Calculated properties

Al4FeLa (No. 51), (0 0 1)-oriented surface, 13.8 Å thin film by DFT (r2SCAN) → surface energy 1.19 J/m2
TaVW4 (P4/mmm) by DFT (r2SCAN) → volume 15.7 Å³/atom
BaCuP3Si2 (No. 11) by DFT (r2SCAN) → lattice constant a 4.557 Å, lattice constant b 10.20 Å, lattice constant c 6.965 Å
Al3Mo5 (No. 140), (0 0 1)-oriented surface, 8.8 Å thin film by hybrid DFT (HSE06) → calculated band gap 0.00 eV
Cd4Cs3O2RbSe4 (No. 1) by SevenNet-0 (machine-learned potential) → bulk modulus 21 GPa
Mo3Re2S7Te3 (No. 8), 2D slab, thickness 1 layer by SOGGA → calculated smallest direct gap 0.498 eV
AlTi (No. 51) by optB86b-vdW → density of states within about 0.4 eV of the Fermi level 1.006 states/eV per atom
O6Pb2TiZr (No. 160), Ta_Ti center, 1/4 substitution by DFT (r2SCAN) → lattice constant a 5.756 Å, lattice constant c 14.28 Å, mean distance from the doped site to its 6 nearest neighbours 1.991 Å, change in volume per atom 0.952 %
MgO7Zn6 (No. 146), V_Zn^0 center (site 1 of 2), supercell of 28 atoms by DFT (r2SCAN) → mean outward shift of the defect site's first shell of neighbours 0.202 Å, largest shift of a host atom 0.207 Å
EuGa (No. 12), (0 0 1)-oriented surface, 5.2 Å thin film by DFT (r2SCAN) → work function 2.64 eV
Al3PAs2 (Imm2), (010) surface, 11.9 Å film by WC → electron affinity 4.27 eV
Zn3Ta2O8 (C2/c), Sc substituting for Zn (site 2 of 2), 1 in 6 by v2-sregTM → net spin moment of the cell 1 μB, largest spin moment on one atom 0.373 μB
La3Bi2S (P-3m1) by DFT (r2SCAN) → lattice constant a 4.534 Å, lattice constant c 11.07 Å, density 7.301 g/cm³, mean distance to the nearest neighbour 3.170 Å, shortest distance between two atoms 3.064 Å
O3SrTi (No. 11) by DFT (r2SCAN) → volume 16.4 Å³/atom; vs observed: O3SrTi (Pm-3m): volume 11.91 Å³/atom (diffraction)
O2Ta (No. 14), (0 0 1)-oriented surface, 10.1 Å thin film by hybrid DFT (HSE06) → calculated band gap 1.41 eV; vs observed: O2Ta (P42/mnm): band gap 0.3 eV (film, spectroscopic ellipsometry)
I6Mg2Mn (No. 162), 2D slab, 2 monolayers by rVV10 → ionization energy 5.81 eV